DFT results

PBEsol run on Sr4Mg3Ag, (110) slab, about 11 Å thick (on the ordered crystal's own axes), with Ca for the outermost Sr finished: work function = 2.89 eV
r2SCAN+SOC run on Mo (Pm-3n) finished: theoretical band gap = 0.00 eV; vs experimental value: Mo (Im-3m): band gap = 0 eV (a metal, no gap)
r2SCAN+SOC run on Zn2WMoN4 (11-20) (P-6m2, No. 187), 5.8 Å film finished: theoretical band gap = 0.00 eV
HSE06@PBE run on Ga2SeS (R3m, No. 160), two-dimensional (2D) nanosheet, 2 layers finished: theoretical smallest direct gap = 2.653 eV
DD-r2SCANH run on Cd6ZnS7 (I-4m2, No. 119), neutral vacant sulfur site (site 3 of 4), 28-atom cell finished: theoretical widest gap near the Fermi level = 2.218 eV, theoretical gap between filled and empty levels = 2.218 eV
r2SCAN run on YPdGe2 (Cmcm), (001) surface, 8.5 Å film finished: mean distance to the nearest neighbour = 2.628 Å, distance between the film's outermost nuclei = 6.483 Å, shortest distance between two atoms = 2.446 Å
r2SCAN run on wurtz-stannite Ag2HgGeS4 (Pmn21, No. 31) finished: hole mass (harmonic mean over directions) = 0.359 m_e, median energy of the optical transitions = 4.985 eV
PBEsol run on Zr2TaNbNi4Ge8 (I4mm) finished: density of states within about 0.4 eV of the Fermi level = 0.620 states/eV per atom, shear modulus (Hill average) = 83.55 GPa, Young's modulus (Hill average) = 211.9 GPa, highest zone-centre vibration of the computed cell = 280.1 cm⁻¹, energy of mixing from ZrNbNi2Ge4 and ZrTaNi2Ge4 in the P4mm structure = -0.308 meV/atom, Poisson's ratio (Hill average) = 0.268
r2SCAN run on Y2CuSe (Cmcm, No. 63) finished: lattice constant a = 3.966 Å, lattice constant b = 22.72 Å, lattice constant c = 4.087 Å, density = 5.777 g/cm³, mean distance to the nearest neighbour = 2.821 Å, shortest distance between two atoms = 2.654 Å
sX-LDA run on InAlBi2 (I-42d), (110) surface, 7.0 Å film finished: theoretical band gap = 0.19 eV
SCAN run on Y2Ir3Rh (R-3m, No. 166), gold replacing rhodium, 1 in 4 (remark: doubtful: it includes the strain energy of another functional's geometry) finished: substitution energy = 0.41 eV
PBEsol run on CdZn3O4 (100) (I-42m, No. 121), 11.7 Å film finished: ionization energy = 6.45 eV
r2SCAN run on Au2Zn2In (101) (I4/mmm, No. 139), 10.7 Å film finished: surface energy = 0.83 J/m2
HSE06 run on YPt2In (010) (P21/m, No. 11), 8.7 Å film finished: theoretical band gap = 0.00 eV
LDA run on TeO2 (C2/c), Bi substituting for Te, 1 in 8 finished: theoretical widest gap near the Fermi level = 2.568 eV, theoretical gap between filled and empty levels = 0.000 eV; vs experimental value: undoped TeO2 (amorphous): optical gap = 3.79 eV (UV optical absorption)
HSE06 run on SrPS4 (P-1), (001) surface, 14.9 Å film finished: ionization energy = 6.80 eV
PBEsol run on Ti5Co3Al2 (P4/mmm, No. 123) (remark: doubtful: it relaxed to a cell whose proportions differ from the given one's by over 8%) finished: bulk modulus = 144 GPa
r2SCAN run on MgBi2O6 (P42/mnm), Ni substituting for Bi, 1 in 8 finished: substitution energy = 3.05 eV
HSE06 run on Ga6AlP3As4 (Imm2, No. 44) finished: theoretical widest gap near the Fermi level = 2.031 eV, theoretical gap between filled and empty levels = 2.031 eV
PBEsol run on Mg3Zn3S5Se (Cm, No. 8), neutral vacant sulfur site (site 2 of 3), 36-atom cell, from the pure elements finished: defect formation energy = 3.86 eV
r2SCAN-L run on CaZnP (001) (C2/m, No. 12), 6.3 Å film (remark: doubtful: it includes the strain energy of another functional's geometry) finished: surface energy = 0.56 J/m2
r2SCAN run on KMgCuSe2 (P2/c) finished: bulk modulus = 21 GPa
r2SCAN run on NpSbSe (P4/nmm, No. 129) finished: density of states within about 0.4 eV of the Fermi level = 0.458 states/eV per atom, spin polarisation near the Fermi level = 68.22 %, largest spin moment on one atom = 3.849 μB
HSE12s run on Sn2TeS6 (P-31m), sheet, 4 layers finished: theoretical band gap = 1.50 eV